DFT results

HSE06 run on rhombohedral Mg2Hg5STe6 (R3m, #160) finished: calculated energy gap = 0.0 eV
HISS run on orthorhombic MgScTiCSn (Pmmm, #47) finished: calculated energy gap = 0.0 eV
DD-PBE0+SOC run on orthorhombic LaLu3Se4F4 (Imm2, #44), lattice parameters set to LaLu3S4F4 values finished: calculated energy gap = 2.5 eV
LDA run on NaAg3HfS4 (P-43m) finished: calculated energy gap = 1.2 eV
HISS run on rhombohedral CdZnSn2O6 (R3, #146), lattice parameters set to CoZnSn2O6 values finished: calculated energy gap = 4.7 eV
LAK run on tetragonal Li2BaSbP (I4mm, #107) finished: calculated energy gap = 0.5 eV
TPSSh run on wurtzite GaAs (P63mc), -3% biaxial strain in the (11-20) plane finished: calculated energy gap = 1.0 eV [measured: unstrained GaAs (cubic, F-43m): band gap 1.4 eV (298 K)]
PBEsol run on alpha-Zn3V2O8 finished: calculated energy gap = 2.7 eV [measured: band gap 2.96 eV (powder, UV-vis absorption edge with integrating sphere)]
PBE0 run on monoclinic FrAgCu2Te2 (C2/m, #12) finished: calculated energy gap = 3.0 eV
HSE06 run on monoclinic CsCu3S2 (C2/m, #12) finished: calculated energy gap = 1.7 eV
HSE06 run on trigonal Sc3Zn2Ga (P-3m1, #164), biaxially strained by -0.8% in the (0001) plane finished: calculated energy gap = 0.0 eV
r2SCAN run on orthorhombic ScInSe2 (Amm2, #38), lattice parameters set to PrInSe2 values finished: calculated energy gap = 0.0 eV